First-principles data

In the lab, Sc (P63/mmc) shows a highest zone-centre phonon of 230.5 cm⁻¹ (inelastic neutron scattering). PET-OMAD-S (machine-learned potential) predicts that hcp scandium [P63/mmc, no. 194] (remark: without LO-TO splitting) has a top optical phonon of 190 cm⁻¹.
GGA-PBEsol predicts that α-aluminum trifluoride (-1.5% biaxial strain in the (0001) plane) (remark: without LO-TO splitting) has a top optical phonon of 690 cm⁻¹.
PET-OMAD-S (machine-learned potential) gives Ga2AlP3 [I-4m2, no. 119] (remark: without LO-TO splitting) a top optical phonon of 437 cm⁻¹.
As measured, unstrained CdF2 (Fm-3m) has a highest zone-centre phonon of 315 cm⁻¹ (300 K, Raman scattering). PBEsol+D3 predicts that cubic cadmium(II) fluoride (on the lattice of CaF2) (remark: without LO-TO splitting) has a top optical phonon of 305 cm⁻¹.
As measured, Mg (hcp, P63/mmc) at ambient pressure has a highest zone-centre phonon of 7.23 THz, or 241 cm⁻¹ (290 K, Γ3+ mode, from force-constant fit to measured phonon data). MEAM (force field) predicts that hcp magnesium metal [P63/mmc, no. 194] (at 1 GPa) (remark: without LO-TO splitting) has a top optical phonon of 260 cm⁻¹.
GGA-PBEsol predicts that HfZrTiN3 [I4mm, no. 107] (remark: without LO-TO splitting) has a top optical phonon of 626 cm⁻¹.
PET-OMAD-S (machine-learned potential) predicts that PbFCl-type BaFBr (remark: without LO-TO splitting) has a top optical phonon of 255 cm⁻¹.
SevenNet-l3i5 (machine-learned potential) predicts that WTiC [R3m, no. 160] (remark: without LO-TO splitting) has a top optical phonon of 552 cm⁻¹.
In experiments on ZnS (F-43m), the highest zone-centre phonon is 277 cm⁻¹ (Raman scattering at room temperature). GGA-PBEsol predicts that 4H-zinc(II) sulfide [P63mc, no. 186] (started as P63mc) (remark: without LO-TO splitting) has a top optical phonon of 338 cm⁻¹.
WC predicts that Li2CAs2 [I4/mmm, no. 139] (remark: without LO-TO splitting) has a top optical phonon of 1006 cm⁻¹.
PET-MAD-S 1.6 (machine-learned potential) predicts that CsCl-type ScRu (+1% biaxial strain in the (001) plane) (remark: without LO-TO splitting) has a top optical phonon of 201 cm⁻¹.
r²SCAN gives VTaN2 [Imm2] (remark: without LO-TO splitting) a top optical phonon of 664 cm⁻¹.
Experimentally, SiC (3C (zinc blende), F-43m) at ambient pressure has a highest zone-centre phonon of 797.5 cm⁻¹ (292 K, FTIR reflectance). AM05 gives 3C-carborundum [F-43m, no. 216] (at 5 GPa) (remark: without LO-TO splitting) a top optical phonon of 808 cm⁻¹.
GGA-PBEsol predicts that K2SrC2O6 [R-3m, no. 166] (remark: without LO-TO splitting) has a top optical phonon of 1415 cm⁻¹.
MACE-MPA-0 (machine-learned potential) predicts that TiNbMo2 [P2/m, no. 10] (remark: without LO-TO splitting) has a top optical phonon of 259 cm⁻¹.
GGA-PBEsol predicts that Al4PAsSb2 [I-42m] (remark: without LO-TO splitting) has a top optical phonon of 378 cm⁻¹.